[r²SCAN] tetragonal ZnAl₂Ge in P4/mmm, tetragonal: transport spin polarization (negative if minority spins dominate) = 0.00 %, min. plasma freq. over all directions = 11.44 eV, plasma frequency maximized over polarization directions = 11.68 eV, ρλ product = 5.9 10⁻¹⁶ Ω m², ρλ along the best axis = 5.8 10⁻¹⁶ Ω m², resistivity times electron mean free path along the axis where the product is largest = 6.1 10⁻¹⁶ Ω m²
[Boltzmann equation in PET-MAD, on a structure that the potential relaxed and DFT didn't] orthorhombic LuBiTiO₅ in Pnma, orthorhombic, temperature: 300: mean phonon thermal conductivity κph at 300 K from the Peierls-Boltzmann equation with a learned interatomic potential = 1.83 W/(m·K), largest principal value of the lattice thermal conductivity tensor at 300 K (machine learning interatomic potential, phonon BTE) = 2.85 W/(m·K), MLIP-BTE phonon thermal conductivity at 300 K, minimised over all directions = 1.31 W/(m·K), highest-to-lowest directional ratio of lattice thermal conductivity κl at 300 K obtained by solving the BTE with a machine learning potential (MLP) = 2.17, average lattice thermal conductivity without isotope scattering at 300 K from the Boltzmann transport equation with a machine-learned interatomic potential = 1.83 W/(m·K), mean ratio of phonon linewidth to phonon frequency at 300 K from the Boltzmann equation with MLIP force constants = 6.59 %
[r2SCAN+rVV10] (100) cubic La₇Te₈ surface in P4₃32, cubic: work function = 3.00 eV
[Boltzmann equation in the hybrid HSE06] hexagonal boron arsenide in P6₃mc, hexagonal, temperature: 300: κl,avg (HSE06, T = 300 K) = 1032.60 W/(m·K), min. principal κL (300 K, BTE, HSE06) = 694.85 W/(m·K), lattice thermal conductivity anisotropy ratio κ_max/κ_min at 300 K (BTE, HSE06) = 1.73, HSE06 mean relative line width of the phonon modes at 300 K from the Peierls-Boltzmann equation = 0.02 %, fractional contribution of the wave-like channel to κph at T = 300 K (BTE, HSE06 force constants) = 0.01 % [expt.: BAs (F-43m): thermal conductivity = 1500 W/(m K) (295 K, nanosecond TDTR)]
[HSE] cubic ordered Hg₀.₇₅Zn₀.₂₅S in P-43m, cubic: theoretical band-gap energy = 1.04 eV
[r²SCAN] YAg2Zn2GaTe2O12 in I41/acd: B0 = 123 GPa
[r2SCAN+rVV10] tetragonal Ba₄Bi₂N in I4/mmm, tetragonal: theoretical band-gap energy = 0.00 eV
[G0W0 with the Bethe-Salpeter equation (from r2SCAN)] monoclinic Pb₄Hf₃TiO₁₂ in Pm, monoclinic (remark: only a floor, since the binding energy is only a ceiling): theoretical Eg^opt (G0W0+BSE) = 3.88 eV